Computed values

* InAl3NAs3 [Cm], +3% biaxial strain in the (001) plane: DFT-PBEsol atomic volume 20.5 A^3/atom
* Al2PSb [R3m], +0.8% biaxial strain in the (0001) plane: PET-MAD-S 1.6 (machine-learned potential) atomic volume 25.1 A^3/atom
* AlIn$_{6}$P$_{3}$Sb$_{4}$ [No. 160], at a pressure of 1 GPa: DFT-PBEsol atomic volume 29.2 A^3/atom
* AlScBi$_{2}$O$_{6}$ [No. 123]: PW91 atomic volume 12.2 A^3/atom
* Ga$_{6}$InAlSb$_{6}$As$_{2}$ [No. 44], -2.4% uniaxial strain parallel to [010]: PET-OMat-S+D3(BJ) (machine-learned potential) atomic volume 27.8 A^3/atom
* InGaP2 [P3m1]: PET-OMat-S+D3(BJ) (machine-learned potential) atomic volume 22.9 A^3/atom
* CsCl-type YMg, relaxed from Pmma: PET-OMat-S (machine-learned potential) atomic volume 27.4 A^3/atom; vs measured: volume = 27.65 Å³/atom (diffraction)
* AlB$_{3}$N$_{4}$ [No. 38]: DFT (LDA) atomic volume 9.6 A^3/atom
* Cd$_{2}$SSe [No. 160]: Stillinger-Weber (force field) atomic volume 26.2 A^3/atom
* Cu$_{5}$Ni [No. 164]: MACE-MPA-0 (machine-learned potential) atomic volume 11.8 A^3/atom
* SnInZn$_{3}$Ag$_{3}$ [No. 6]: DFT-PBEsol atomic volume 18.3 A^3/atom
* lead titanium oxide [No. 160]: DFT-PBEsol atomic volume 12.3 A^3/atom; vs measured: PbTiO3 (P4mm): volume = 12.63 Å³/atom (diffraction)
* NiPdMn$_{2}$Sb$_{2}$ [No. 189]: PET-OMat-S (machine-learned potential) atomic volume 17.5 A^3/atom
* MoCrN$_{2}$ [No. 194], (0001) plane strained biaxially by +1.2%: CHGNet 0.3.0 (machine-learned potential) atomic volume 9.2 A^3/atom
* BaLi$_{2}$I$_{4}$ [No. 111]: DFT-PBEsol atomic volume 44.3 A^3/atom
* InSc$_{2}$YN$_{4}$ [No. 1]: PET-OMat-S (machine-learned potential) atomic volume 12.7 A^3/atom